DFT results

1. Mg8Se5S3 in I4/mmm: r2SCAN+rVV10 V/N 19.2 Å^3/atom
2. MoTa2NbC4 in P4/mmm: mBEEF V/N 10.8 Å^3/atom
3. MgAgSe2O6 in C2/m, -1.2% uniaxial strain along [100]: HSE12 V/N 14.7 Å^3/atom
4. H5NF2 in Imm2: vdW-DF3-opt1 V/N 8.4 Å^3/atom; vs experiment: H5NF2 (Pmna): volume = 7.87 Å³/atom (diffraction)
5. Ga3P2As in Pmn21: DFT (PBEsol) V/N 20.9 Å^3/atom
6. CuIn2SbSe2 in I-4m2: r2SCAN meta-GGA V/N 28.0 Å^3/atom
7. Sr2La2O2S3 in C2/m: DFT (PBEsol) V/N 24.5 Å^3/atom
8. Ca2HfVSb4 in P2/m: MACE-MPA-0 (machine-learned potential) V/N 27.1 Å^3/atom
9. MoSi3C4 in P3m1: GFN1-xTB (tight binding) V/N 12.0 Å^3/atom
10. MgLa2Y in I-4m2: r2SCAN+SOC V/N 32.5 Å^3/atom
11. ordered Al0.75In0.25Se in Pm-3m: AM05 V/N 21.1 Å^3/atom
12. Sn7PbO12 in P1: r2SCAN meta-GGA V/N 14.4 Å^3/atom
13. NiSiGe in Pmn21: DFT (PBEsol) V/N 14.2 Å^3/atom
14. RbTlIn2Se2 in P-1: WC V/N 30.8 Å^3/atom
15. Pt2CuGa in P4/mmm: r2SCAN meta-GGA V/N 14.0 Å^3/atom
16. ordered Cs0.25K0.75Cl in Cmmm, (010) in-plane biaxial strain of +3%: r2SCAN+D4 V/N 35.6 Å^3/atom
17. alpha-Sn, (110) in-plane biaxial strain of +0.5%: DFT-LDA V/N 34.5 Å^3/atom; vs experiment: unstrained Sn (Fd-3m): volume = 34.19 Å³/atom (diffraction)
18. GaAl3P2NAs in Pm: DFT (PBEsol) V/N 18.0 Å^3/atom
19. SiO2 in P-3m1: HSE06+D3(BJ) V/N 9.1 Å^3/atom; vs experiment: SiO2 (P3221): volume = 13.03 Å³/atom (diffraction)
20. SnPbZn2SeTe3 in Pm: r2SCAN meta-GGA V/N 31.3 Å^3/atom
21. Ag2GeS2Se in Cmc21: PET-OMat-S (machine-learned potential) V/N 24.2 Å^3/atom
22. CoAuSn2 in P-3m1: DFT (PBEsol) V/N 19.0 Å^3/atom
23. ordered TiPtNiIn0.5Al0.5 in P-4m2: HSE06 hybrid DFT V/N 14.6 Å^3/atom
24. ZnIn2SnP4 in I-42m: DFT-LDA V/N 23.2 Å^3/atom